First-principles data

rhombohedral KBe4As2P (R-3m), in the unit cell of RbBe4As2P by PBEsol → density of states N(E) averaged over approximately EF ± 0.2 eV 0.059 states/eV per atom
tetragonal Rh4CuAl5 (P4/mmm) by rev-vdW-DF2 → density of states N(E) averaged over approximately EF ± 0.2 eV 0.244 states/eV per atom
tetragonal InMn2Rh3 (P4/mmm), -0.8% strain applied along the [001] axis by LDA (VWN) → density of states N(E) averaged over approximately EF ± 0.2 eV 0.629 states/eV per atom, spin polarization near EF 75.16 %, largest local magnetic moment (spin contribution) 3.355 μ_B
orthorhombic La2GaAl4Si (Amm2) by optB86b-vdW (remark: doubtful) → density of states N(E) averaged over approximately EF ± 0.2 eV 0.312 states/eV per atom
tetragonal V2Ni2Au (P4/mbm) by r2SCAN → density of states N(E) averaged over approximately EF ± 0.2 eV 0.847 states/eV per atom
tetragonal LaPt2Al2 (P4/nmm) by WC → density of states N(E) averaged over approximately EF ± 0.2 eV 0.749 states/eV per atom
tetragonal Sc5Pt4In (P4/mmm) by r2SCAN+rVV10 (remark: doubtful) → density of states N(E) averaged over approximately EF ± 0.2 eV 0.513 states/eV per atom
rhombohedral TiIn2AlO6 (R3), (0001)-plane biaxial strain: +2% by WC → density of states N(E) averaged over approximately EF ± 0.2 eV 0.434 states/eV per atom, spin polarization near EF 86.86 %, largest local magnetic moment (spin contribution) 0.547 μ_B
orthorhombic Cd3Hg2S4Se (Imm2) by SOGGA → density of states N(E) averaged over approximately EF ± 0.2 eV 0.326 states/eV per atom
tetragonal WRh2Al (P4/mmm), (100)-plane biaxial strain: +1% by SCAN → density of states N(E) averaged over approximately EF ± 0.2 eV 0.254 states/eV per atom, average Fermi velocity 7.140 10⁵ m/s, mean in-plane stress σ∥ (positive = tensile) 5.280 GPa
monoclinic TiMo4 (C2/m), (010)-plane biaxial strain: +1% by PBEsol → density of states N(E) averaged over approximately EF ± 0.2 eV 0.608 states/eV per atom, ΔE vs. the undeformed cell 3.189 meV per atom, mean in-plane stress σ∥ (positive = tensile) 3.542 GPa
NiAs-type cobalt arsenide by PBEsol → density of states N(E) averaged over approximately EF ± 0.2 eV 0.623 states/eV per atom, average Fermi velocity 4.865 10⁵ m/s
hexagonal YCo2In (P6_3/mmc) by BEEF-vdW → density of states N(E) averaged over approximately EF ± 0.2 eV 1.121 states/eV per atom, spin polarization near EF -42.25 %, largest local magnetic moment (spin contribution) 1.108 μ_B
cubic UIrSb (F-43m) by r2SCAN+SOC → density of states N(E) averaged over approximately EF ± 0.2 eV 1.671 states/eV per atom, largest local magnetic moment (spin contribution) 1.885 μ_B, largest single-atom μ_orb (magnitude) 1.618 μ_B
orthorhombic In2GaS (Cmcm), -3% (010) biaxial strain, out-of-plane dimension fixed by r2SCAN+SOC → density of states N(E) averaged over approximately EF ± 0.2 eV 0.313 states/eV per atom
Cr2Te3 (R-3), on the lattice of Ti2Te3 by HSE06 → density of states N(E) averaged over approximately EF ± 0.2 eV 0.167 states/eV per atom, spin polarization near EF 71.25 %, largest local magnetic moment (spin contribution) 3.505 μ_B; vs experiment: unstrained Cr2Te3 (trigonal, Cr-deficient NiAs-type, P-31c): ordered moment = 2.6 μB (for Cr, neutron diffraction)
orthorhombic NbMoB (Cmcm) by LAK → density of states N(E) averaged over approximately EF ± 0.2 eV 0.356 states/eV per atom
CaIrSiSn (Cmc21), at 2 GPa by PBEsol → density of states N(E) averaged over approximately EF ± 0.2 eV 0.308 states/eV per atom
tetragonal Ba2CuO2F2 (I4/mmm), at 4 GPa by r2SCAN → density of states N(E) averaged over approximately EF ± 0.2 eV 0.103 states/eV per atom
rhombohedral Fe3Sn2 (R-3m), (0001)-plane biaxial strain: -3% by mBEEF → density of states N(E) averaged over approximately EF ± 0.2 eV 0.394 states/eV per atom, spin polarization near EF -7.79 %, largest local magnetic moment (spin contribution) 2.282 μ_B; vs experiment: unstrained Fe3Sn2 (rhombohedral, R-3m): ordered moment = 2.02 μB (for Fe, 4.2 K)
rhombohedral Zr3NbC2N2 (R-3m) by optPBE-vdW → density of states N(E) averaged over approximately EF ± 0.2 eV 0.320 states/eV per atom
hexagonal dichromium nitride, +2% strain applied along the [1-100] axis by LAK → density of states N(E) averaged over approximately EF ± 0.2 eV 0.953 states/eV per atom
tetragonal TaPt2Al5 (I4/mmm), in the unit cell of TaNi2Al5 by HISS → density of states N(E) averaged over approximately EF ± 0.2 eV 0.292 states/eV per atom
full-Heusler MnCo2Ge, (001)-plane biaxial strain: -1.5% by HSE06 → density of states N(E) averaged over approximately EF ± 0.2 eV 0.390 states/eV per atom, spin polarization near EF -13.83 %, largest local magnetic moment (spin contribution) 3.602 μ_B, ΔE vs. the undeformed cell 4.474 meV per atom, mean in-plane stress σ∥ (positive = tensile) -4.266 GPa; vs experiment: unstrained MnCo2Ge (L21, Fm-3m): ordered moment = 3.6 μB (for Mn)